Calculated properties

trigonal ZnFeTe2 (No. 164) by PBEsol → formation energy from the elements -0.06 eV/atom
Pd2Pt2Br7Cl, sheet by PBEsol → formation energy from the elements -0.39 eV/atom
Al3InN4 (Cm) by vdW-DF-cx (remark: doubtful: it includes the strain energy of another functional's geometry) → formation energy from the elements -1.22 eV/atom
NaLi3PbO4 (P-1) by PBEsol → formation energy from the elements -1.56 eV/atom
TaWMo2Si8 (Pmmm) by revTPSS → formation energy from the elements -0.59 eV/atom
triclinic Ga6As3PSb2 (No. 1) by PET-OMat-S (machine-learned potential) → formation energy from the elements -0.26 eV/atom
MoSi2-type Au2Al (No. 139) by PBE (remark: doubtful: it includes the strain energy of another functional's geometry) → formation energy from the elements -0.29 eV/atom [experiment: Au2Al (γ): formation enthalpy = -104.7 kJ/mol, or -0.3617 eV/atom]
Sc3In (Pm-3m) by PET-MAD-S 1.6 (machine-learned potential) → formation energy from the elements -0.34 eV/atom
TiSiC2 (P63mc) by r²SCAN (remark: doubtful: it includes the strain energy of another functional's geometry) → formation energy from the elements -0.25 eV/atom
zinc-blende CdS (No. 216) by PW91 (remark: doubtful: it includes the strain energy of another functional's geometry) → formation energy from the elements -0.65 eV/atom [experiment: formation enthalpy = -0.7651 eV/atom (powder, 298 K, oxide melt drop solution calorimetry)]
ZrTiVN3 (P3m1) by PBE (remark: doubtful: it includes the strain energy of another functional's geometry) → formation energy from the elements -1.40 eV/atom
RuNiGeSi (P21) by vdW-DF (remark: doubtful: it includes the strain energy of another functional's geometry) → formation energy from the elements -0.18 eV/atom
ZrTiNbN3 (Imm2) by r²SCAN → formation energy from the elements -1.69 eV/atom
SnGe3Si2N8 (Pm) by PET-MAD-S 1.6 (machine-learned potential) → formation energy from the elements -0.45 eV/atom
ilmenite-type MgSnO3 (R-3) by r²SCAN → formation energy from the elements -2.39 eV/atom
monoclinic Ta2NbAl9 (No. 12) by WC (remark: doubtful: it includes the strain energy of another functional's geometry) → formation energy from the elements -0.35 eV/atom